Computed values

| Crystal | Space group | Case | experimental value | Theory | Volume [Å³ per atom] |
|---|---|---|---|---|---|
| tetragonal In2 Nb3 Zn1 | P4/mmm | under an applied pressure of 12 GPa | - | DFT-PBEsol | 16.6 |
| hexagonal Ge1 Hf4 Si2 Zn1 | P-6m2 | - | - | DFT-PBEsol | 19.2 |
| orthorhombic Au2 Cu3 Pd3 | Cmmm | +2% biaxial strain parallel to (001) | - | DFT-PBEsol | 14.2 |
| orthorhombic Hg1 Mg2 S2 Te1 | Imm2 | - | - | MACE-MPA-0 (machine-learned potential) | 27.7 |
| Ni5Co2SiGe3 | P3m1 | - | - | DFT-PBEsol | 11.8 |
| triclinic C₆H₁₂N₂O₈ | P-1 | under an applied pressure of 2 GPa | C6H12N2O8 (P-1) at ambient pressure: volume = 8.99 Å³/atom (120 K, diffraction) | rVV10 | 7.9 |
| monoclinic Al6 Co1 Cu3 Ni2 | Pm | - | - | DFT-r2SCAN | 12.2 |
| rhombohedral Co1 Fe4 Sn2 | R-3m | - | - | MACE-MPA-0 (machine-learned potential) | 13.9 |
| rhombohedral Ca1 La2 O6 Rh1 | R-3 | - | - | DFT-r2SCAN | 13.6 |
| Sr3PSb | Pmmn | - | - | PET-OMAD-S (machine-learned potential) | 33.1 |
| LiNbPtZn | F-43m | - | - | DFT-r2SCAN | 14.5 |
| trigonal O6 Ru2 Sr1 | P-31m | - | - | DFT-r2SCAN | 13.6 |